{"formula": "magnesium metasilicate (MgSiO3)", "sg": "Pna21, orthorhombic", "experiment": "MgSiO3 (Pbca): volume 10.41 Å³/atom (diffraction)", "xc": "DFT (r2SCAN)", "average volume per atom [Å³/atom]": 11}
{"formula": "Mg3Pd2In2", "sg": "R-3m, rhombohedral", "xc": "DFT (r2SCAN)", "single-crystal elastic constant C11 [GPa]": 146, "single-crystal elastic constant C12 [GPa]": 102, "single-crystal elastic constant C13 [GPa]": 30.5, "single-crystal elastic constant C33 [GPa]": 106, "single-crystal elastic constant C44 [GPa]": 25.1, "single-crystal elastic constant C14 [GPa]": 0.3}
{"formula": "Rh3Te4", "sg": "C2/m, monoclinic", "xc": "DFT (r2SCAN)", "bare intraband plasma frequency ħω_p [eV]": 3.60, "smallest principal Drude plasma energy ħω_p [eV]": 3.05, "lowest plasmon energy [eV]": 20.06, "plasmonic figure of merit −ε′/ε″ at 633 nm": 0.11, "solar absorptivity of the opaque material [%]": 45, "VLT (10 nm film) [%]": 29}
{"formula": "Ca2ScPt4Ge3", "sg": "P-4m2, tetragonal", "xc": "DFT (r2SCAN)", "Pt–Ge nearest-neighbor distance [Å]": 2.43, "Sc–Pt nearest-neighbor distance [Å]": 2.66, "Ca–Ge nearest-neighbor distance [Å]": 3.17}